First-principles data

compound; space group; case; functional; remark; result; experiment
Pb2SnSTeSe; No. 44; -; HSE06; -; calculated minimum direct band gap 0.520 eV; -
Au4CuGaAs; No. 123; -; LDA; -; N(E) within ~0.2 eV of EF 0.339 states/eV per atom; -
Ga3AsSb2; No. 44; -; PBEsol; -; "lowest optical phonon frequency at Γ (imaginary shown as negative) 53.83 cm⁻¹; average κL at 300 K 18.63 W/mK; isotropic average of the lattice thermal conductivity tensor at 300 K in the absence of isotopic disorder 18.91 W/mK"; -
CdZn3Se3Te; R3m; -; LDA; -; CBM effective mass 0.07 m0; -
Zn5SSe4; R3m; +2.4% biaxial strain in the (11-20) plane, other dimensions held; optB86b-vdW; -; calculated minimum direct band gap 1.044 eV; ZnS0.2Se0.8 (P63mc): band gap = 2.84 eV (nanostructure, UV-vis absorption edge)
Y2Sc3N5; No. 12; -; HSE06; -; lowest optical phonon frequency at Γ (imaginary shown as negative) 143.4 cm⁻¹; -
Sb2SeSTe; No. 9; -; r²SCAN; -; CBM effective mass 0.36 m0; -
LuBi2O4Cl; No. 123; -; HSEsol; -; calculated band gap Eg 2.32 eV; -
LaY4Si2O12; C2/m; -; r²SCAN; -; formation energy from the elements -3.45 eV per atom; -
Al7NAs6; No. 146; -; evGW0@PBEsol; -; calculated band gap Eg 1.85 eV; -
SrHfF6; Fm-3m; -; PBEsol0+SOC; -; calculated minimum direct band gap 10.13 eV; -
Cs4BeP2; No. 166; -; HSE06; -; formation energy from the elements -0.40 eV per atom; -
HgCd2ZnTe4; No. 82; -; r²SCAN; -; CBM effective mass 0.07 m0; -
MgNiO2; No. 47; -; optB88-vdW; -; maximum local spin moment 1.261 μ_B; -
AgMnAlTe3; No. 8; -; PBEsol; "not the ground state; doubtful: the gap is so narrow that the bands may be inverted"; harmonic average of the effective mass of holes over crystal directions 0.172 m0; -
CaLi2InS4; No. 121; -; HSEsol; -; atomic volume 20.1 Å³/atom; -